Q: What does HSE06@PBE give for trigonal PbCdS2 in P3m1 (same cell size and shape as PbCdSe2)?
A: The calculated smallest direct gap is 2.377 eV.

Q: What does HSE06 give for monoclinic SnSi5Ge6 in C2?
A: The calculated smallest direct gap is 1.113 eV.

Q: What does PBE give for cubic perovskite cesium cadmium fluoride in Pm-3m?
A: The calculated smallest direct gap is 4.114 eV.

Task: estimate the GW (G0W0 from PBE) result for trigonal ordered In0.5Ga0.5P in P3m1 (+1% [0001] uniaxial strain).
Answer: calculated smallest direct gap 1.260 eV
Measurements on unstrained In0.5Ga0.5P (alloy, F-43m) find a band gap of 1.85 eV (direct).

Q: What does GW (G0W0 from LDA) give for KLiTe in P4/nmm (+2% biaxial strain in the (001) plane)?
A: The calculated smallest direct gap is 3.623 eV.

Task: estimate the PBE+D3 result for trigonal BiCl3 (bismuth chloride) in P-31m.
Answer: calculated smallest direct gap 2.915 eV

Q: What does HSE06@PBE give for CsRb3H4 in Pm-3m (-0.75% uniaxial strain along [110])?
A: The calculated smallest direct gap is 3.356 eV.

Q: What does PBE give for cubic lithium bismuthide in Fm-3m?
A: The calculated smallest direct gap is 0.964 eV.

Task: estimate the GFN1-xTB (tight binding) result for rhombohedral ordered Ge0.2Si0.8C in R3m (same cell size and shape as SnSi4C5).
Answer: calculated smallest direct gap 3.008 eV

Task: estimate the HSE06@PBE result for orthorhombic K4ZnP2 in C222_1 (biaxial ε∥ = +3%, (001) plane).
Answer: calculated smallest direct gap 1.668 eV

Q: What does HSE06 give for orthorhombic SnMgO2 in Imma ((001)-plane biaxial strain: +3%, cell clamped out of plane)?
A: The calculated smallest direct gap is 2.691 eV.

Q: What does WC give for a sheet of GeS (on the lattice of GeSe)?
A: The calculated smallest direct gap is 1.764 eV.

Task: estimate the PBE0@PBE result for monoclinic ordered Ge0.5Si2.5N4 in Pm (strained +3.38% in shear between [001] and [010]).
Answer: calculated smallest direct gap 6.367 eV

Task: estimate the RPBE result for RbAgO in I4/mmm.
Answer: calculated smallest direct gap 1.557 eV

Q: What does PBE0@PBE give for rhombohedral NaLiTaNbS6 in R3?
A: The calculated smallest direct gap is 2.559 eV.

Task: estimate the r²SCAN result for marcasite-type RuSb2 in Pnnm (+2% biaxial strain in the (001) plane, other dimensions held).
Answer: calculated smallest direct gap 0.639 eV
In experiments on unstrained RuSb2 (orthorhombic marcasite-type, Pnnm), the smallest direct gap is 0.79 eV (single crystal, along c, infrared reflectivity).